magnesium indium selenide (R-3m, rhombohedral), Fe_Mg, 1 in 4 by rev-vdW-DF2 => calculated ε(lowest unoccupied) − ε(highest occupied) 0.000 eV
hafnium ditelluride (P-3m1, trigonal) by RPBE (remark: doubtful: it includes the strain energy of another functional's geometry) => heat of formation -0.78 eV atom⁻¹
NiPtCo (P4/nmm, tetragonal), Pd_Pt, 25% Pd by PBEsol (remark: doubtful) => N(E) within ~0.4 eV of EF 1.212 states/eV per atom, total spin moment ms of the cell 11.04 μ_B, maximum site-projected spin moment 1.860 μ_B
ordered Ta0.5Nb0.5N (Imm2, orthorhombic), (100) surface plane, 8.8 Å film by PBE => work function Φ 3.82 eV
Ir3CoHf4Sb4 (P-43m, cubic), Bi_Sb, 1 in 8 by PBEsol => calculated largest eigenvalue gap in the neighborhood of the Fermi level 1.175 eV, calculated ε(lowest unoccupied) − ε(highest occupied) 1.175 eV
In3P2As (P3m1, trigonal) by HSE06@PBE => calculated largest eigenvalue gap in the neighborhood of the Fermi level 0.889 eV, calculated ε(lowest unoccupied) − ε(highest occupied) 0.889 eV
WZrSi (P-62m, hexagonal) by PET-OMat-S (machine-learned potential) => volume per atom 16.9 A^3/atom
matlockite-type SrFCl (P4/nmm), Pb substituting for Sr, 1 in 8 by HSE06@PBE => calculated largest eigenvalue gap in the neighborhood of the Fermi level 6.517 eV, calculated ε(lowest unoccupied) − ε(highest occupied) 6.517 eV
L12 Pt3V, H_i^×, 32-atom cell, Pt-rich by PBE => formation enthalpy 0.68 eV
silicon nitride, (0001)-oriented film, about 7 Å thick, with P for the outermost N by LDA => electron affinity χ 4.59 eV
Ge2BiSb3Te8 (Cm, monoclinic) by HSE06@PBE (remark: doubtful: the step to a band edge, which was taken from another method's bands, may not hold here) => calculated smallest valence-to-conduction band gap at the same k-point 0.355 eV
ordered Hf0.5Ti0.5S0.5Se1.5 (Pm, monoclinic), 2D sheet, 1 layer by PBE (remark: doubtful) => N(E) within ~0.2 eV of EF 0.140 states/eV per atom
C40 niobium disilicide by PBEsol => lattice parameter a 4.768 Å, cell parameter along the c axis 6.566 Å, crystallographic density Dx 5.743 g/cm^3, mean nearest-neighbour (NN) spacing 2.571 Å, shortest interatomic distance 2.555 Å [lab value: a = 4.79, c = 6.59 Å, density = 5.7 g/cm³ (X-ray)]
beta-NaFeO2-type zinc germanium nitride by PBEsol => volume per atom 11.3 A^3/atom [lab value: volume = 11.40 Å³/atom (diffraction)]
L10 FeNi, Ni_Fe^×, 32-atom cell by r2SCAN+rVV10 => N(E) within ~0.4 eV of EF 0.571 states/eV per atom, spin polarization ratio near the Fermi energy -55.90 %, total spin moment ms of the cell 53.9 μ_B, maximum site-projected spin moment 2.965 μ_B
AlNb3CN3 (Pmm2, orthorhombic) by PBE => volume per atom 10.5 A^3/atom